In experiments on NaMnO2 (P-1), the ordered moment is 2.92 μB (for Mn, neutron powder diffraction). LDA+U predicts that NaMnO$_2$ (space group P$\bar{1}$) has a maximum site-projected spin moment of 3.637 Bohr magnetons.
GFN1-xTB (tight binding) gives GeSiC (space group I$\bar{4}$m2) (-1.5% (001) biaxial strain) a cell volume per atom of 15 A^3/atom.
LAK gives ZnHF (space group Pmn2$_1$) an electron effective mass of 0.36 m₀.
MACE-MPA-0 (machine-learned potential) predicts that SnTe3 (space group P4/mmm) has a compression modulus of 37 GPa.
evGW@r²SCAN gives Rb2SrSn2S4 (space group C2/m) a theoretical min. direct gap of 2.097 eV.
PBEsol predicts that CoPd$_4$NiSn$_2$ (space group Amm2) (constrained to the AuPd$_4$NiSn$_2$ lattice) has a D(E) averaged from about 0.2 eV below to about 0.2 eV above E$_F$ of 0.840 states/eV per atom, a spin polarization near the Fermi level of -46.14 % and a maximum site-projected spin moment of 1.510 Bohr magnetons.
r2SCAN predicts that ordered CdSnP$_{0.5}$Sb$_{1.5}$ (space group C2) (-2.4% (001) biaxial strain) has a largest Sn–ligand distance in the first coordination shell of 2.834 Å and a strain perpendicular to the (001) plane of 2.312 %.
PBEsol gives Mn$_2$Fe$_3$Co$_5$ (space group P4/mmm) (at 3 gigapascals) a net spin moment of 0.7 μB per atom.
PBEsol gives CaTaN$_2$ (space group I4$_1$/amd) a lowest ω$_{opt}$(Γ) (< 0 if imaginary) of 76.06 cm^-1.
mBEEF gives Pb4GeSe5 (space group I4) (remark: doubtful: it includes the strain energy of another functional's geometry) a formation energy from the elements of -0.4 eV/atom.
HSE06 predicts that ordered Ba$_{0.75}$Sr$_{0.25}$Mg (space group P4/mmm) has a D(E) averaged from about 0.2 eV below to about 0.2 eV above E$_F$ of 0.661 states/eV per atom.
optB86b-vdW predicts that ZrOs$_2$Sn (space group Fm$\bar{3}$m) has a lowest ω$_{opt}$(Γ) (< 0 if imaginary) of 151.4 cm^-1.
r2SCAN predicts that IrSn4 (space group Ccce) (+2% uniaxial strain along [001], other dimensions held) has a uniaxial normal stress (compression negative) of 2.841 GPa.
SevenNet-l3i5 (machine-learned potential) predicts that IrCu$_4$Ag (space group P3m1) (uniaxial [11$\bar{2}$0] strain of +3%, laterally clamped) has a strain energy E$_s$ of 8.755 meV atom⁻¹ and a uniaxial normal stress (compression negative) of 6.544 GPa.
optPBE-vdW gives Mo2Ga2C (space group P63/mmc) (-0.8% uniaxial strain along [0001]) a D(E) averaged from about 0.2 eV below to about 0.2 eV above E$_F$ of 0.445 states/eV per atom, a strain energy E$_s$ of 0.738 meV atom⁻¹ and a uniaxial normal stress (compression negative) of -2.201 GPa.
PBEsol gives Hf$_4$Zr$_2$InBi$_2$ (space group Amm2) a compression modulus of 114 GPa.